In3PAsSb (Imm2), +0.75% (100) biaxial strain by DFT (PBE) => cell volume per atom 31.0 Å^3/atom
cubic zinc monosulfide, -2% uniaxial strain parallel to [111] by PET-MAD-S 1.6 (machine-learned potential) => cell volume per atom 19.4 Å^3/atom [measured: unstrained ZnS (F-43m): volume = 19.09 Å³/atom (diffraction)]
ZrTaNb4N6 (P3m1) by PET-OMAD-S (machine-learned potential) => cell volume per atom 10.7 Å^3/atom
antifluorite dilithium sulfide by r2SCAN+D3(BJ) => cell volume per atom 15.1 Å^3/atom [measured: volume = 15.62 Å³/atom (diffraction)]
Cd3HgTe4 (R3m) by DFT (PBE) => cell volume per atom 36.4 Å^3/atom
HgZnSe2 (P3m1), at 0.5 GPa by DFT (PBE) => cell volume per atom 26.8 Å^3/atom
FeNi (Pm-3m) by SevenNet-0 (machine-learned potential) => cell volume per atom 11.5 Å^3/atom [measured: FeNi (P4/mmm): volume = 11.49 Å³/atom (diffraction)]
CsLiGe2 (Imm2) by DFT (PBEsol) => cell volume per atom 41.3 Å^3/atom
SnMoS4 (P-6m2) by PBE+D3(BJ) => cell volume per atom 19.4 Å^3/atom
aluminium (Fm-3m) by LAK => cell volume per atom 15.8 Å^3/atom [measured: volume = 16.60 Å³/atom (diffraction)]
Ga6Te2Se3S (Cm) by r2SCAN+D3(BJ) => cell volume per atom 26.4 Å^3/atom
In5P4Sb (R3m), -1% (11-20) biaxial strain by GFN1-xTB (tight binding) => cell volume per atom 27.5 Å^3/atom